## CaO (Pm-3m), at 4 GPa
r²SCAN50 results
calculated band gap: 8.0 eV
experimental value: CaO (Fm-3m) at ambient pressure: band gap 7.0 eV

## Mg7CuO8 (P4/mmm)
PBEsol+DMFT results
calculated band gap: 3.6 eV

## MoNb6Pd (Cmmm), external pressure of 12 GPa
PBEsol results
calculated band gap: 0.0 eV

## OsRuRh8 (P2/m), -3% biaxial strain in the (100) plane, other dimensions held
PBEsol results
calculated band gap: 0.0 eV

## C2HfSi (Pmm2)
r²SCAN results
calculated band gap: 0.0 eV

## Ga2Mg3Pt3 (Immm)
HSE06 results
calculated band gap: 0.0 eV

## CTi (P-6m2), same cell size and shape as WC
HISS results
calculated band gap: 0.0 eV

## Ni3PtSi2 (P-6m2)
LDA results
calculated band gap: 0.0 eV

## C2H4N2S2 (P21/c), at 3 GPa
rVV10 results
calculated band gap: 2.0 eV

## BaLa2O4 (Cmcm), ε_[100] = +1.5%, uniaxial
GW (G₀W₀@r²SCAN) results
calculated band gap: 3.9 eV

## Cd4S3Sn2Te3 (P3m1)
HSEsol results
calculated band gap: 0.0 eV

## Ba2MnP2O8 (C2/m)
HSE06 results
calculated band gap: 3.6 eV

## Al7Ni5 (Pmm2)
HSE12s results
calculated band gap: 0.0 eV

## C28H18N2O2 (P21/c), external pressure of 3 GPa
PBEsol+D3(BJ) results
calculated band gap: 0.2 eV
experimental value: C28H18N2O2 (P21/c): optical gap 1.7 eV (film, UV-vis absorption edge)

## C2H6Hg (P21/c), under +2.25% shear between [001] and [010]
HSE06+D3 results
calculated band gap: 5.2 eV

## Ba4NiP (P2/m)
SG4 results
calculated band gap: 0.0 eV